Computed values

Formula & Symmetry & Case & Functional & Remark & Highest-frequency Γ mode without LO–TO splitting [cm^-1] & experiment \\
\hline
AlSb & F-43m & -3.6% biaxial strain in the (001) plane, other dimensions held & PET-MAD-S 1.6 (machine-learned potential) & without LO-TO splitting & 333 & unstrained AlSb (F-43m): highest zone-centre phonon 319 cm⁻¹ (infrared reststrahlen reflectivity) \\
CaAu₂AgZn₂ & P3̄m1 & -1% biaxial strain in the (0001) plane & MACE-MPA-0 (machine-learned potential) & without LO-TO splitting & 164 & - \\
Pt4S3Se5 & P3m1 & - & r2SCAN+D3(BJ) & without LO-TO splitting & 321 & - \\
Na₂BeGeSe₃S & P1 & +1.5% biaxial strain in the (001) plane, other dimensions held & r2SCAN & without LO-TO splitting & 508 & - \\
B11 TiAg & P4/nmm & - & r2SCAN & without LO-TO splitting & 301 & - \\
Cu₅Si & P6̄2m & -1% uniaxial strain along [11-20] & PET-MAD-S 1.6 (machine-learned potential) & without LO-TO splitting & 293 & - \\
ZrVS₄ & Cm & on the lattice of ZrMoS4 & rVV10 & without LO-TO splitting & 368 & - \\
CsLaS₂O₈ & P3̄m1 & - & PBEsol & without LO-TO splitting & 1254 & - \\